We ran PBE0@PBE on Sn2GeSi3N8 (Pm) ((001) biaxial strain, ε = -1%) and found that its theoretical minimum direct band gap is 4.004 eV. When AlSb (aluminum antimonide) (F-43m) ((001) biaxial strain, ε = -1.5%) is calculated with PBE0@PBE, the theoretical minimum direct band gap is 3.146 eV. When unstrained AlSb (F-43m) is measured, the smallest direct gap is 2.22 eV. When ZrHfO4 (zirconium hafnium oxide) (Cmmm) is calculated with HSE06@PBE, the theoretical minimum direct band gap is 5.545 eV. We ran PBE on SrAl2ZrO6 (R32) (at 12 GPa) and found that its theoretical minimum direct band gap is 3.627 eV. We ran PBEsol on LaYAl2O6 (lanthanum yttrium aluminum oxide) (I-42m) (external pressure of 4.5 GPa) and found that its theoretical minimum direct band gap is 3.607 eV. When GeSi5N8 (Pm) is calculated with PBE0@PBE, the theoretical minimum direct band gap is 6.373 eV. When Al5P2As3 (R3m) is calculated with r2SCAN, the theoretical minimum direct band gap is 2.730 eV. We ran r2SCAN+rVV10 on WMo3S2Te6 (Imm2) (-2.25% [100] uniaxial strain, lateral dimensions fixed) and found that its theoretical minimum direct band gap is 0.669 eV.